{"compound": "Bi3Se2S", "space_group": "P-3m1, No. 164", "method": "MACE-MPA-0 (machine-learned potential)", "atomic volume [Å3/atom]": 27.8}
{"compound": "NaCrSe2", "space_group": "R-3m", "system": "(11-20) surface, 3.7 Å film", "method": "PBE", "remark": "doubtful: it includes the strain energy of another functional's geometry", "E_surf [J/m^2]": 0.42}
{"compound": "GaAlNAs", "space_group": "P3m1, No. 156", "system": "(11-20) surface, 7.0 Å thick", "method": "PBEsol", "E_surf [J/m^2]": 0.10}
{"compound": "hcp iron", "space_group": "P6_3/mmc, No. 194", "system": "(10-10) surface, 8.5 Å thick", "method": "PBE", "remark": "doubtful", "mean nearest-neighbour (NN) spacing [Å]": 2.370, "separation of the film's two opposite outermost atomic planes [Å]": 6.870, "minimum nearest-neighbour distance [Å]": 2.354}
{"compound": "ScSbSe2Te", "space_group": "R3m, No. 160", "method": "PBE+D3(BJ)", "direction-averaged hole mass mh (harmonic mean) [mₑ]": 0.554, "isotropic shear modulus μ (Hill approximation) [GPa]": 26.47, "Hill Young's modulus EH [GPa]": 65.30, "C11 [GPa]": 85.76, "C12 [GPa]": 24.17}
{"compound": "Ga2S2Te", "space_group": "I4_1md, No. 109", "system": "substitutional Zn impurity at the Ga site, x_Zn = 25%", "method": "PBEsol+D3(BJ)", "remark": "doubtful: the moment doesn't fit the electron count, so bands are partly filled on this k-mesh", "computed largest gap near EF [eV]": 1.930, "computed HOMO-LUMO gap [eV]": 0.000}
{"compound": "TiTaGe2Si2", "space_group": "C2", "system": "(100) surface, 8.5 Å film", "method": "r²SCAN", "electronic density of states near the Fermi level (within about 0.2 eV) [states/eV per atom]": 0.470}
{"compound": "CdZrS3", "space_group": "R-3c, No. 167", "method": "PBEsol", "atomic volume [Å3/atom]": 22.0}
{"compound": "Sr2CuO3 (distrontium cuprate)", "space_group": "Immm, No. 71", "system": "(001) surface, 12.5 Å thick", "method": "optB86b-vdW", "remark": "doubtful", "electronic density of states near the Fermi level (within about 0.2 eV) [states/eV per atom]": 0.114}
{"compound": "Li2ScAg2", "space_group": "C2/m", "system": "neutral Sc vacancy, 30-atom cell", "method": "PBEsol", "average displacement of first-nearest-neighbor atoms away from the defect site [Å]": -0.145, "displacement d_max of the most displaced host atom [Å]": 0.507}
{"compound": "hexagonal magnesium diboride", "system": "substitutional Al impurity at the B site, 1-in-16 replacement", "method": "PBE+D3(BJ)", "electronic density of states near the Fermi level (within about 0.4 eV) [states/eV per atom]": 0.230}
{"compound": "cubic nickel diphosphide", "measured": "NiP2 (C2/c): optical gap = 0.73 eV (298 K)", "method": "PBEsol", "computed band-gap energy [eV]": 0.00}
{"compound": "MgB2Si2", "space_group": "P2_1/c, No. 14", "system": "neutral missing Si atom, supercell size: 30 atoms, reference: pure elements", "method": "PBEsol", "formation energy [eV]": 3.93}
{"compound": "AuBr (gold(I) bromide)", "system": "substitutional Te impurity at the Br site in a sheet, x_Te = 25%", "method": "PBEsol", "remark": "doubtful: the cells may differ in a second way, such as a distortion that only some of them made, so their differences needn't come from the stated change", "total spin moment ms of the cell [Bohr magnetons]": 0.118, "highest spin magnetic moment among all atomic sites [Bohr magnetons]": 0.027}
{"compound": "güggenite (MgCu2O3)", "system": "substitutional Fe impurity at the Cu site, x_Fe = 12.5%", "method": "AM05", "electronic density of states near the Fermi level (within about 0.4 eV) [states/eV per atom]": 0.421, "spin polarization ratio near the Fermi energy [%]": -23.36, "total spin moment ms of the cell [Bohr magnetons]": 3.121, "highest spin magnetic moment among all atomic sites [Bohr magnetons]": 2.924}
{"compound": "tetragonal SrHfO3", "space_group": "I4/mcm", "system": "(100) surface, 5.7 Å film", "method": "vdW-DF-C09", "electron affinity χ [eV]": 1.23}
{"compound": "Si2CO2", "space_group": "I-4m2, No. 119", "system": "free-standing 2D crystal, 3L", "method": "r2SCAN+rVV10", "electron affinity χ [eV]": 4.24}
{"compound": "MoS2 (molybdenum disulphide)", "system": "substitutional W impurity at the Mo site in a sheet, 1-in-12 replacement", "method": "PET-OMat-S (machine-learned potential)", "ΔE_sub [eV]": 0.20}
{"compound": "ordered ZrPtGe0.5Si0.5", "space_group": "R3m, No. 160", "method": "PET-OMat-S+D3(BJ) (machine-learned potential)", "wavenumber of the lowest-lying optical phonon at the Brillouin zone centre (negative if imaginary) [1/cm]": 76.19}
{"compound": "rock salt sodium bromide", "system": "neutral interstitial O, periodic cell with 32 atoms", "measured": "undoped NaBr (Fm-3m): band gap = 7.1 eV", "method": "LDA", "computed largest gap near EF [eV]": 2.679, "computed HOMO-LUMO gap [eV]": 2.679}
{"compound": "SnPtS4", "space_group": "C2/m, No. 12", "system": "free-standing 2D crystal, 3L", "method": "rSCAN", "ionization potential [eV]": 6.34}
{"compound": "ordered W0.5Mo0.5N", "space_group": "Pmm2, No. 25", "system": "neutral missing Mo atom, periodic cell with 32 atoms", "method": "PBE", "electronic density of states near the Fermi level (within about 0.4 eV) [states/eV per atom]": 0.436}
{"compound": "MnFe2", "space_group": "Cmmm, No. 65", "system": "(010) surface, 4.0 Å thick", "method": "PBE", "remark": "doubtful", "magnetization M [Bohr magnetons per atom]": 1.38}
{"compound": "Ta6In5", "space_group": "P6_3/mmc, No. 194", "method": "SevenNet-0 (machine-learned potential)", "atomic volume [Å3/atom]": 20.5}
{"compound": "GaAl2As3", "space_group": "Immm, No. 71", "system": "(001) surface, 5.6 Å thick", "method": "LDA", "work function Φ [eV]": 4.65}
{"compound": "MgPt2Al", "space_group": "P2_1, No. 4", "system": "(001) surface, 10.0 Å thick", "method": "PBEsol", "work function Φ [eV]": 4.02}
{"compound": "cinnabar cadmium telluride", "space_group": "P3_121, No. 152", "system": "(10-10) surface, 17.0 Å thick", "method": "PBEsol", "E_surf [J/m^2]": 0.45}
{"compound": "nevskite (bismuth monoselenide)", "method": "PBE0", "computed largest gap near EF [eV]": 0.787, "computed HOMO-LUMO gap [eV]": 0.787}
{"compound": "B2PSb", "space_group": "P3m1, No. 156", "system": "(11-20) surface, 8.7 Å thick", "method": "SevenNet-0 (machine-learned potential)", "E_surf [J/m^2]": 0.60}
{"compound": "L12 ScIr3", "space_group": "Pm-3m", "system": "(111) surface, 4.5 Å film", "method": "PBE", "remark": "doubtful: it includes the strain energy of another functional's geometry", "E_surf [J/m^2]": 2.20}
{"compound": "ordered Sc2Hf0.5Zr0.5O5", "space_group": "Amm2, No. 38", "method": "r²SCAN", "computed band-gap energy [eV]": 5.06}
{"compound": "β-aluminum titanate", "space_group": "Cmcm, No. 63", "measured": "formation enthalpy = -2625.5 kJ/mol (298 K)", "method": "PBEsol", "E_form [eV atom⁻¹]": -3.09}